DFT results

2H-tungsten disulfide by PET-OMat-S+D3(BJ) (machine-learned potential) => direction-averaged lattice contribution to the thermal conductivity at 300 K 127.4 W m-1 K-1, basal-plane (⊥ c) lattice thermal conductivity at T = 300 K 189.6 W m-1 K-1, c-axis phonon thermal conductivity κ<sub>ph</sub> at T = 300 K 3.054 W m-1 K-1, lattice thermal conductivity (κ<sub>xx</sub> + κ<sub>yy</sub> + κ<sub>zz</sub>)/3 at 300 K with one isotope per element 177.7 W m-1 K-1; vs expt.: thermal conductivity 53 W/(m K) (bilayer), thermal conductivity 124 W/(m K) (in the basal plane, 295 K), thermal conductivity 2.9 W/(m K) (along c, 295 K, frequency-domain thermoreflectance)
Zn4TeS3 (P63mc) by DFT (r2SCAN) => direction-averaged lattice contribution to the thermal conductivity at 300 K 15.16 W m-1 K-1, basal-plane (⊥ c) lattice thermal conductivity at T = 300 K 14.30 W m-1 K-1, c-axis phonon thermal conductivity κ<sub>ph</sub> at T = 300 K 16.87 W m-1 K-1, lattice thermal conductivity (κ<sub>xx</sub> + κ<sub>yy</sub> + κ<sub>zz</sub>)/3 at 300 K with one isotope per element 16.21 W m-1 K-1